Crystal & Space group & Case & Method & Remark & Result & experiment \\
\hline
Ta3VS10 & Pmm2 & at 4 GPa & PBE+SOC & - & density of states within about 0.4 eV of the Fermi level 0.445 states/eV per atom & - \\
NiPtAg2Au4 & P4/mmm & - & GGA-PBE & - & density of states within about 0.4 eV of the Fermi level 0.501 states/eV per atom & - \\
skutterudite-type NiP3 & - & - & revPBE & - & density of states within about 0.4 eV of the Fermi level 0.443 states/eV per atom & - \\
Pd2TeSe3 & P21 & +0.5% uniaxial strain along [001] & GGA-PBE & - & density of states within about 0.4 eV of the Fermi level 0.564 states/eV per atom & - \\
V4AlTe8 & F-43m & on the lattice of Nb4AlTe8 & optB88-vdW & doubtful & density of states within about 0.4 eV of the Fermi level 0.432 states/eV per atom; spin polarisation near the Fermi level 80.34 % & - \\
RuCo3Si8 & R-3m & at 7.5 GPa & AM05 & - & density of states within about 0.4 eV of the Fermi level 0.340 states/eV per atom & - \\
HfRe2 & P63/mmc & - & WC & - & density of states within about 0.4 eV of the Fermi level 0.873 states/eV per atom & - \\
GeSi14C & P3m1 & +0.8% uniaxial strain along [11-20] & GGA-PBEsol & - & density of states within about 0.4 eV of the Fermi level 0.077 states/eV per atom; energy relative to the unstrained cell 0.478 meV/atom; uniaxial stress, positive in tension 1.081 GPa & - \\
MgMn6Sn6 & P6/mmm & -1.5% (0001) biaxial strain, out-of-plane dimension fixed & GGA-PBEsol & - & density of states within about 0.4 eV of the Fermi level 0.613 states/eV per atom; spin polarisation near the Fermi level -25.07 %; largest spin moment on one atom 2.240 μB; energy relative to the unstrained cell 7.774 meV/atom; mean in-plane stress, positive in tension -4.843 GPa & unstrained MgMn6Sn6 (P6/mmm): ordered moment = 2.29 μB (single crystal, for Mn, 5 K, single-crystal neutron diffraction) \\
InVSe4 & Pmn2_1 & -0.8% (001) biaxial strain & DFT-LDA & doubtful: the average over energy may be far from the value at the Fermi level itself, and can even change the other way & density of states within about 0.4 eV of the Fermi level 0.558 states/eV per atom & - \\
ScHf3Al12 & P4mm & - & GGA-PBEsol & - & density of states within about 0.4 eV of the Fermi level 0.295 states/eV per atom & - \\
GeBiGaTe4 & P2 & - & GGA-PBE & - & density of states within about 0.4 eV of the Fermi level 0.227 states/eV per atom & - \\